[DFT-r2SCAN] TiSeTe, two-dimensional structure: density of states within about 0.2 eV of the Fermi level = 0.316 states/eV per atom, mean in-plane Young's modulus of the sheet = 54.60 N/m
[SevenNet-l3i5 (machine-learned potential)] MgFeO₂ (P4/mmm): elastic constant C11 = 255.7 GPa, elastic constant C12 = 158.0 GPa, elastic constant C13 = -6.94 GPa, elastic constant C33 = 217.8 GPa, elastic constant C44 = -13.66 GPa
[LAK] ZrTiSn₂S₄Se₄ (P3m1) (remark: doubtful: it includes the strain energy of another functional's geometry): energy of formation = -0.95 eV per atom
[DFT-HSE06] PtS2, sheet: theoretical band gap = 2.62 eV
[PBE0@PBE] lithium nitride hydride (Li₄NH) (I4₁/a), -2% isotropic strain within the (100) plane: theoretical smallest direct gap = 4.084 eV
[DFT-PBEsol] Cr₃Ga (Pm-3n): density of states within about 0.2 eV of the Fermi level = 0.660 states/eV per atom
[BLYP] AlB2-type tungsten diboride (P6/mmm): bulk modulus = 287 GPa [lab value: WB2 (P63/mmc): bulk modulus = 349 GPa (powder, ultrasonic)]
[PBEsol0] zinc-blende gallium monophosphide (F-43m), under biaxial strain of +2% in the (110) plane, other dimensions fixed: theoretical band gap = 2.73 eV [lab value: unstrained GaP (zincblende, F-43m): band gap = 2.25 eV (indirect)]
[DFT-PBEsol] CuZr (Pm-3m), [110] axis strained by +1.6%, remaining dimensions unchanged: density of states within about 0.2 eV of the Fermi level = 1.331 states/eV per atom, mean Fermi velocity = 3.041 10⁵ m/s, spin polarisation near the Fermi level = -4.29 %, largest spin moment on one atom = 0.118 μB, energy relative to the unstrained cell = 1.819 meV/atom
[MS2] BiSb (P63mc): mean Fermi velocity = 3.635 10⁵ m/s, energy relative to the P2/m structure = 174.0 meV/atom
[DFT-PBEsol] AsTaO₄ (Cmmm), at the lattice parameters of SbTaO₄: mean distance to the nearest neighbour = 2.058 Å, mean distance from the As site to its 6 nearest neighbours = 2.230 Å
[DFT (LDA)] tantalum(IV) telluride (TaTe₂) (Cmce), at the lattice parameters of ReTe₂: theoretical band gap = 0.00 eV [lab value: unstrained TaTe2 (C2/m): band gap = 0 eV (metallic, no gap)]
[DFT-r2SCAN] Ti₄SiAl₃ (Cmmm): density of states within about 0.2 eV of the Fermi level = 0.679 states/eV per atom
[HSE06@PBE] Sr₂HfPbO₆ (P4/mmm), at 6 GPa: theoretical smallest direct gap = 4.162 eV
[r2SCAN+D3(BJ)] IrCu (R-3m): energy of formation = 0.10 eV per atom
[GW (G0W0@PBE)] HfZr3O8 (P-42m), +2% biaxial strain in the (001) plane: theoretical band gap = 5.23 eV